First-principles data

| Compound | Symmetry | Theory | Result | expt. |
|---|---|---|---|---|
| KVO3 | Pbcm | PBE+D3 | volume 15.8 Å³/atom | volume 15.87 Å³/atom (diffraction) |
| HoPO4 | No. 141 | revTPSS | bulk modulus 146 GPa | bulk modulus 152 GPa (zircon, single crystal, 300 K, high-pressure single-crystal XRD) |
| Ga5Y3O12 | No. 230 | r²SCANh | volume 11.5 Å³/atom | volume 11.55 Å³/atom (diffraction) |
| CdCs2Ge3S8 | No. 19 | optB88-vdW | energy of formation -0.77 eV/atom | - |